Calculated properties

Q: What does optB88-vdW give for Tl3VS4 [I-43m]?
A: The E_form is -0.70 eV per atom.

Q: What does PBE give for Co2FeSi [Fm-3m]?
A: The site-resolved spin magnetic moment of Co is 1.37 Bohr magnetons.
Experiment gives Co2FeSi (Fm-3m) an ordered moment of 1.2 μB (L2_1 full Heusler, for Co, 300 K, XMCD at L2).

Task: estimate the PBE result for intermetallic NbAu2 [P6/mmm].
Answer: E_form -0.15 eV per atom

Task: estimate the revPBE result for Heusler Pd2TiSn [Fm-3m].
Answer: a 6.507 Å
As measured, it has a = 6.335 Å (cubic MnCu2Al-type full Heusler, 300 K, powder XRD).

Task: estimate the revPBE+D3 result for Lu5Sn3 [P63/mcm].
Answer: E_form -0.71 eV per atom

Q: What does PBE0 give for gamma-germanium(IV) nitride [Fd-3m]?
A: The bulk modulus K is 260 GPa.
In the lab, it shows a bulk modulus of 295 GPa (powder, high-pressure equation of state).

Task: estimate the r²SCAN+D3 result for rubidium copper vanadium sulfide (Rb2CuVS4) [Fddd].
Answer: E_form -1.20 eV per atom

Q: What does r²SCAN+rVV10 give for AuCu3-type LuPd3?
A: The E_form is -0.93 eV per atom.